| Crystal | Symmetry | System | Functional | Remark | Result | experiment |
|---|---|---|---|---|---|---|
| triclinic C4H5NO4Se | P-1, no. 2 | +2.4% uniaxial strain along [010], other dimensions held | r2SCAN+D3(BJ) | doubtful: it relaxed to a cell whose proportions differ from the given one's by over 8% | calculated electronic band gap 3.59 eV | - |
| trigonal Nb2WMoCo8 | P3m1, no. 156 | - | SevenNet-l3i5 (machine-learned potential) | - | arithmetic mean of the Voigt and Reuss shear moduli 76.82 GPa; Young's modulus (Voigt–Reuss–Hill average) 208.5 GPa; single-crystal elastic constant C11 369.2 GPa; single-crystal elastic constant C12 184.1 GPa; single-crystal elastic constant C13 181.4 GPa; single-crystal elastic constant C33 361.5 GPa | - |
| tetragonal Sr2FeAsO6 | I4/m, no. 87 | spins alternating (101) planes | GGA-PBEsol | - | cell volume per atom 11.4 Å³/atom | - |
| monoclinic TcPdO4 | P2_1/c, no. 14 | on the lattice of MnPdO4 | SOGGA11 | doubtful: a missing or small moment may come from starting with too little spin, or none | N(E) within ~0.4 eV of EF 0.450 states/eV per atom | - |
| orthorhombic PdNO2F6 | Cmmm, no. 65 | - | MN15-L | - | magnetization M 0.10 μB/atom | - |
| monoclinic CsRb3Pb2Sn2 | Pm, no. 6 | - | PET-OMAD-S (machine-learned potential) | - | lowest zone-center optical phonon frequency (negative if imaginary) 29.68 cm⁻¹ | - |
| B2 TaRu | Pm-3m, no. 221 | at 1.5 GPa | DFT-LDA | - | N(E) within ~0.2 eV of EF 1.480 states/eV per atom; avg. Fermi velocity vF 3.630 10⁵ m/s | - |
| C40 CrSi2 | - | - | GGA-PBEsol | - | cell volume per atom 11.6 Å³/atom | volume 12.02 Å³/atom (diffraction) |
| C18H16S2 | P21/c | at 3 GPa | r2SCAN+D3(BJ) | - | lowest zone-center optical phonon frequency (negative if imaginary) 52.17 cm⁻¹ | - |
| cubic Ga4As3Sb | P-43m, no. 215 | - | GGA-PBEsol | - | bulk modulus B0 63 GPa | - |
| rhombohedral CaCdPH | R-3m, no. 166 | on the lattice of CaZnPH | GGA-PBEsol | - | mean nearest-neighbour (NN) spacing 2.189 Å; average distance from the Cd site to its first coordination shell 1.862 Å | - |
| A15 V3Sn | Pm-3n, no. 223 | - | HSE | - | calculated electronic band gap 0.00 eV | band gap 0 eV (a metal, no gap) |
| orthorhombic Sc4SbS2 | Cmcm, no. 63 | -4.5% biaxial strain in the (001) plane | HSE | - | calculated electronic band gap 0.00 eV | - |
| monoclinic CsVCl6 | C2/m, no. 12 | - | SevenNet-0 (machine-learned potential) | - | formation energy per atom -1.36 eV atom⁻¹ | - |
| tetragonal Y2Pd12BiAs | I4/mmm, no. 139 | - | GGA-PBEsol | - | N(E) within ~0.4 eV of EF 0.475 states/eV per atom | - |
| orthorhombic Mn2B2Ga | Cmmm, no. 65 | - | GGA-PBEsol | - | calculated density 7.483 g/cc; mean nearest-neighbour (NN) spacing 1.995 Å; unit cell dimension a 2.888 Å; b lattice parameter 11.02 Å; lattice parameter c 2.807 Å; Ga-site bond length averaged over the 2 nearest neighbours 2.278 Å | - |
| rhombohedral Bi2S2Se | R-3m, no. 166 | - | RPA@r2SCAN | - | formation energy per atom -0.43 eV atom⁻¹ | - |
| cubic TiFe4Ir | F-43m, no. 216 | spins parallel | r²SCAN | doubtful | cell volume per atom 12.9 Å³/atom | - |
| orthorhombic Y4Sb3Se | Pmm2, no. 25 | - | BEEF-vdW | - | N(E) within ~0.2 eV of EF 0.361 states/eV per atom | - |
| GeSn6C | R3m | - | GFN1-xTB (tight binding) | - | cell volume per atom 28.1 Å³/atom | - |
| tetragonal Sr2SnO4 | P4_2/ncm, no. 138 | +2.4% biaxial strain in the (001) plane | r²SCAN | - | conduction-band effective mass 0.41 m_e | - |
| cubic PdPt3Sn8 | Pm-3m, no. 221 | - | r²SCAN | - | calculated electronic band gap 0.00 eV | - |
| YSc2GaC | P4/mmm | - | GGA-PBEsol | - | formation energy per atom -0.63 eV atom⁻¹ | - |
| tetragonal Ta8Cr | I4/mmm, no. 139 | - | DFT-LDA | - | cell volume per atom 16.5 Å³/atom | - |
| monoclinic Ag2Au6BiSb | C2, no. 5 | - | PET-OMAD-S (machine-learned potential) | - | formation energy per atom 0.03 eV atom⁻¹ | - |
| Ba2ScTaO6 | P4/mmm | - | r²SCAN | doubtful | conduction-band effective mass 0.47 m_e | - |
| cubic NbMnRuGa | F-43m, no. 216 | -4.5% biaxial strain in the (001) plane, other dimensions held | MACE-MPA-0 (machine-learned potential) | - | strain-induced change in total energy 102.4 meV/atom; mean biaxial stress (tension positive) -27.93 GPa | - |
| cubic BaSrCrSnO6 | F-43m, no. 216 | +3% biaxial strain in the (001) plane, other dimensions held | MS0 | - | magnetization M 0.20 μB/atom | - |
| rhombohedral CsCl3 | R-3m, no. 166 | - | HSE | - | cell volume per atom 50.2 Å³/atom | - |
| orthorhombic CaPb2Te3 | Immm, no. 71 | +1% uniaxial strain along [010], other dimensions held | TASK | - | harmonic mean of the directional hole effective masses 0.209 m_e | - |
| tetragonal Nb6ON5 | I4/mmm, no. 139 | - | r²SCAN | - | cell volume per atom 12.7 Å³/atom | - |
| trigonal Li3LaSb2 | P-3m1, no. 164 | - | r²SCAN | - | cell volume per atom 23.2 Å³/atom | - |